Calculated properties

monoclinic ScIrO4(001) surface in P2_1/c, 10.5 Å thick
functional: HISS
remark: doubtful
calculated smallest direct gap: 0.461 eV

monoclinic Pt3TeS2Se3 in Cm
functional: HSE12
remark: doubtful
calculated smallest direct gap: 0.992 eV

BaZrN2 in P4/nmm, (100) surface, 4.1 Å film
functional: r²SCAN
calculated smallest direct gap: 2.037 eV
observed: bulk BaZrN2 (P4/nmm): smallest direct gap 1.99 eV (298 K, diffuse reflectance)

rhombohedral NaInSe2 in R-3m
functional: PBE0@PBE
calculated smallest direct gap: 2.688 eV